DFT results

With PBE, we obtain for the iron cobalt indium silicide Fe<sub>2</sub>Co<sub>4</sub>InSi (R-3m, No. 166) a maximum local spin moment of 2.837 μ_B.

With PBE, we obtain for a nanosheet of SeTeZr (+3% biaxial strain in its plane) (remark: doubtful) an electron affinity (EA) of 4.85 eV.

With PBEsol, we obtain for the barium boride BaB<sub>6</sub> (Pm-3m, No. 221) an atomic volume of 10.9 Å³ per atom. When BaB6 (Pm-3m) is measured, the volume is 11.11 Å³/atom (diffraction).

With GFN1-xTB (tight binding), we obtain for the tin germanide Sn<sub>5</sub>Ge (Cm, No. 8) an atomic volume of 32.2 Å³ per atom.

Calculations on Ni4SeTe3 (P-3m1) (P-3m1 order with 25% unlike pairs) with MACE-MPA-0 (machine-learned potential) yield an atomic volume of 18.0 Å³ per atom.

With PBE, we obtain for Hf3Si3N8 (P-6) an atomic volume of 13.8 Å³ per atom.

With CHGNet 0.3.0 (machine-learned potential), we obtain for LiLa2FeO6 (R-3) (-1.2% biaxial strain in the (0001) plane) an atomic volume of 11.6 Å³ per atom.

Calculations on the strontium cadmium fluoride SrCd<sub>3</sub>F<sub>8</sub> (Pm-3m, No. 221) (at 2 GPa) with PW91 yield an atomic volume of 14.1 Å³ per atom.

Calculations on the gallium aluminum nitride GaAlN<sub>2</sub> (P3m1, No. 156) (P3m1 order with 50% unlike pairs) with MACE-MPA-0 (machine-learned potential) yield an energy difference ΔE with respect to the P3m1 arrangement having 17% dissimilar-atom pairs of 2.929 meV/atom.

Calculations on Cu (Fm-3m, No. 225) with optB88-vdW yield an atomic volume of 12.2 Å³ per atom. Experimentally, it has a volume of 11.50 Å³/atom (diffraction).

With GW (G0W0@PBE), we obtain for the titanium platinum silicide TiPtSi (F-43m, No. 216) a theoretical electronic band gap of 1.28 eV.

Calculations on O<sub>2</sub>Ti(B) (C2/m, No. 12) with PBEsol yield a theoretical smallest valence-to-conduction band gap at the same k-point of 2.958 eV. As measured, TiO2 (anatase, I41/amd) has a smallest direct gap of 3.5 eV.

Calculations on intermetallic Ru<sub>2</sub>Cu<sub>5</sub>Al<sub>5</sub> (R3, No. 146) (-1% biaxial strain in the (0001) plane) with PBE yield a lattice parameter along the a axis of 4.638 Å, a lattice constant c of 25.95 Å, a mass per unit volume of 6.746 g/cm^3, a ⟨d<sub>NN</sub>⟩ of 2.539 Å, a min. Ru–1NN distance of 2.507 Å and a longest center-to-vertex distance in the Ru coordination polyhedron of 2.800 Å.

Calculations on FeNiB2 (Amm2) with PBEsol yield a D(E) averaged from about 0.2 eV below to about 0.2 eV above E<sub>F</sub> of 0.420 states/eV per atom, a Fermi velocity averaged over the Fermi surface of 3.244 10⁵ m/s, a degree of spin polarisation around E<sub>F</sub> of 6.23 % and a maximum local spin moment of 1.148 μ_B.

With PBE+U, we obtain for the cesium mercury iron fluoride CsHgFeF<sub>6</sub> (Imma, No. 74) an atomic volume of 18.4 Å³ per atom.

With PET-OMat-S (machine-learned potential), we obtain for Ti2Mo2CN (Imm2) (+0.8% biaxial strain in the (100) plane) an energy relative to the unstrained structure of 2.018 meV/atom and a mean in-plane stress σ<sub>∥</sub> (positive = tensile) of 3.226 GPa.